Computed values

Formula  Space group  System  Functional  Remark  Result  measured
Cr3Si-type Mo3Pt  -  -1% (001) biaxial strain  MS1  -  V/N 15.1 A^3/atom  unstrained Mo3Pt (Pm-3n): volume 15.50 Å³/atom (diffraction)
Ni2CuSn  P4/mmm  -  LDA  -  V/N 12.4 A^3/atom  Ni2CuSn (Fm-3m): volume 13.05 Å³/atom (diffraction)
orthorhombic arsenic monoxide  Cmc21, no. 36  pressure: 4.5 GPa  rev-vdW-DF2  -  density of states N(E) averaged over approximately EF ± 0.4 eV 0.253 states/eV per atom  -
monoclinic Mo4SeTe7  Cm, no. 8  -  r2SCAN+rVV10  -  ΔEf -0.35 eV atom⁻¹  -
monoclinic O9Pb3Sn2Zr  Cm, no. 8  -  r2SCAN  doubtful  mh* (harmonic average over directions) 0.987 mₑ  -
AgTeS2  Pmn21  +2% biaxial strain in the (010) plane  PBEsol  -  strain energy Es 2.982 meV/atom; average in-plane stress (σxx + σyy)/2 (tensile > 0) 0.999 GPa  -
CrBrI2  Cmcm  -  optPBE-vdW  not the ground state  magnetic moment per atom 0.75 μB/atom  -
triclinic C18H10S4  P-1, no. 2  pressure: 6 GPa  HSE06+D3  -  theoretical bandgap 1.19 eV  -
tetragonal Ca2FeNi3P4  P-4m2, no. 115  -  HSE06  not the ground state; doubtful: the cell isn't fully relaxed  V/N 14.9 A^3/atom  -
monoclinic strontium superoxide  C2/c, no. 15  +2.4% shear deformation between [100] and [010]  r2SCAN  -  density of states N(E) averaged over approximately EF ± 0.2 eV 1.020 states/eV per atom; strain energy Es 0.463 meV/atom; shear stress σs 0.524 GPa  -
Cu3AsS4  Pmc21  -  HSEsol  -  theoretical bandgap 0.00 eV  Cu3AsS4 (phase not stated): band gap 1.24 eV (298 K)
tetragonal Co2Mn2Y  I4/mmm, no. 139  +0.5% (110) biaxial strain  MACE-MPA-0 (machine-learned potential)  -  strain energy Es 0.410 meV/atom; average in-plane stress (σxx + σyy)/2 (tensile > 0) 0.851 GPa  -
θ-Al2Cu  I4/mcm, no. 140  uniaxial strain ε = -2.25% along [100]  HSE06  -  theoretical bandgap 0.00 eV  unstrained Al2Cu (Al2Cu type, I4/mcm): band gap 0 eV (a metal, no gap)
Nb2C  P-3m1  +2% biaxial strain in the (11-20) plane, other dimensions held  vdW-DF2  -  density of states N(E) averaged over approximately EF ± 0.2 eV 0.417 states/eV per atom; mean carrier speed at the Fermi energy 2.830 10⁵ m/s; strain energy Es 16.56 meV/atom; average in-plane stress (σxx + σyy)/2 (tensile > 0) 8.616 GPa  -
tetragonal Ta4Ti3W  P4/mmm, no. 123  -  r2SCAN  -  ΔEf 0.08 eV atom⁻¹  -
orthorhombic CoIn2  Fddd, no. 70  uniaxial strain ε = +0.75% along [001]  PBEsol  -  V/N 17.7 A^3/atom  unstrained CoIn2 (Fddd): volume 18.46 Å³/atom (diffraction)
orthorhombic CSSeY4  Imma, no. 74  -  r2SCAN  -  density of states N(E) averaged over approximately EF ± 0.4 eV 0.495 states/eV per atom  -
monoclinic trinickel tetraselenide  -  -  PBEsol  -  V/N 16.0 A^3/atom  volume 16.79 Å³/atom (diffraction)
tetragonal CdSbSc2Ti2  I4mm, no. 107  -  SevenNet-l3i5 (machine-learned potential)  -  C44 17.77 GPa; Poisson's ratio (Hill) 0.391  -
tetragonal AlNaSe2  I-42d, no. 122  -  PBEsol  -  V/N 25.8 A^3/atom  AlNaSe2 (C2/c): volume 24.88 Å³/atom (diffraction)
calcite-type ytterbium borate  -  -  PBEsol  -  energy at which optical absorption first reaches 10 per micrometre 6.363 eV; R at 589 nm 9.610 %; n(589 nm) 1.899; extinction coefficient at 589 nm 0.000; n(193 nm) 2.539; extinction coefficient at 193 nm 0.176  YbBO3 (phase not stated): refractive index 1.822 (at 589 nm, greatest principal value)
Ce2Ru2Al2C  C2/m  -1.5% uniaxial strain along [100]  r2SCAN+SOC  -  magnetic moment per atom 0.22 μB/atom  -
rhombohedral C5Hf2Nb2W  R3m, no. 160  ordering with R3m symmetry, 10% of pairs unlike  r2SCAN  -  ΔEf -0.69 eV atom⁻¹  -
CaPtPdGe2  I-4m2  -  PBEsol  -  bulk modulus B0 102 GPa  -
tetragonal Ba7Bi3O2  I4/mmm, no. 139  -  SevenNet-l3i5 (machine-learned potential)  without LO-TO splitting  highest optical phonon frequency at Γ 206 cm⁻¹  -
hexagonal GeSiY  P63/mmc, no. 194  -  PET-OMAD-S (machine-learned potential)  -  V/N 19.8 A^3/atom  -
rhombohedral AgBiSeTe  R-3m, no. 166  -  GAM  -  effective mass of electrons 0.14 mₑ  -
MnPt3O8  R-3m  -  LDA+U  -  largest local magnetic moment (spin contribution) 3.259 μB  -
rhombohedral BiInSe2  R3m, no. 160  +1.5% [1-100] uniaxial strain, lateral dimensions fixed  TASK  -  mh* (harmonic average over directions) 0.253 mₑ  -
orthorhombic NNbO2Sr  Ima2, no. 46  pressure: 15 GPa  HSE06  -  theoretical minimum direct energy gap 2.314 eV  NNbO2Sr (perovskite, I4/mcm) at ambient pressure: band gap 1.8 eV (powder, UV-vis diffuse reflectance spectroscopy)
monoclinic C6H6INO  P21, no. 4  -  rVV10  doubtful  effective mass of electrons 4.26 mₑ  -
triclinic H16O4P2Si6  P-1, no. 2  -  SevenNet-0+D3(BJ) (machine-learned potential)  doubtful: it relaxed to a cell whose proportions differ from the given one's by over 8%  ΔEf -0.53 eV atom⁻¹  -